First-principles data

With Meep, on r2SCAN, we obtain for Pd4Ti3 [R-3] a WGP ER (λ = 365 nm) of 42.0 dB and a pass-axis transmittance of the wire grid at 365 nm of 62 %.
With r²SCAN, we obtain for sodium hexahydroxogermanate(IV) (Na2Ge(OH)6) [R-3] an ε_∞ of 2.56.
With r²SCAN, we obtain for PaCs2F6 [Cmcm] a net magnetization of 0.0 μ_B/atom.
Calculations on zinc chromite (ZnCr2O4) [Fd-3m] (temperature: 300, grain: 50) with Boltzmann equation in r2SCAN+U (remark: without scattering by spins) yield a directionally averaged κ_L at 300 K (BTE, r2SCAN+U) of 46.10 W/mK, a lattice thermal conductivity along the least conductive direction at 300 K (BTE, r2SCAN+U) of 46.10 W/mK, a lattice thermal conductivity anisotropy κ_max/κ_min at 300 K (r2SCAN+U, BTE) of 1.00 and a κ_l,avg at T = 300 K and grain size d = 50 nm from r²SCAN+U of 13.0 W/mK.
With r²SCAN, we obtain for AlIn2Sb3 [I-4m2] a G-modulus of 25 GPa and a Young modulus of 65 GPa.
Calculations on Heusler MnCo2Ge with r²SCAN yield a formation energy per atom of -0.3 eV atom⁻¹. As measured, it has a formation enthalpy of -127 kJ/mol (give or take 0.031, at 298 K, by direct synthesis calorimetry).
With Boltzmann equation in r2SCAN, we obtain for GeTe2O6 [P21/c] a fractional contribution of intermode tunnelling to κ_ph at T = 300 K from the phonon Boltzmann equation in r2SCAN of 2.71 %, a κ_ph anisotropy ratio (max/min, 300 K, r2SCAN-BTE) of 2.46, a lowest principal lattice thermal conductivity at 300 K from the phonon Boltzmann equation with r2SCAN force constants of 4.57 W/mK, a r2SCAN BTE mode-averaged phonon linewidth normalized by frequency at 300 K of 1.30 % and a κ_l,avg at T = 300 K (r²SCAN) of 7.36 W/mK.
Calculations on the NiSm3Si2 (101) surface [Pnma] (without spin polarization) with GGA-PBEsol yield an E_vac − E_F of 2.7 eV.
Calculations on sodium pentafluorotellurate(IV) (NaTeF5) [Pnma] with r2SCAN+rVV10 yield a cell volume per atom of 15 Å³/atom. Experiment gives NaTeF5 (Pnma) a volume of 15.44 Å³/atom (diffraction).
With r²SCAN, we obtain for Ir3NiSi2 [P21/m] a lowest mode Grüneisen parameter among Γ-point phonons above 50 cm⁻¹ of 1.15, a mode Grüneisen parameter of the highest-frequency zone-center phonon of 1.47, a frequency shift per unit pressure of the highest Gamma-point phonon of 2.07 cm⁻¹ per GPa, a highest zone-centre vibrational wavenumber excluding the longitudinal-optical (LO) shift of 381 1/cm, a pressure-induced shift rate of the highest-frequency Raman peak of 1.83 cm⁻¹ per GPa and a B (hydrostatic compression) of 272 GPa.
Calculations on CsSbS2 [P21/c] with r2SCAN+rVV10 (remark: without LO-TO splitting) yield a top zone-centre optical mode of 373 1/cm.
With the Bethe-Salpeter equation for an X-ray absorption spectrum (on r2SCAN's bands), we obtain for cadmium carbodiimide (CdCN2) [R-3m] a BSE-calculated cross-section σ at the first peak of the carbon K-edge NEXAFS spectrum of 12.3 Mb.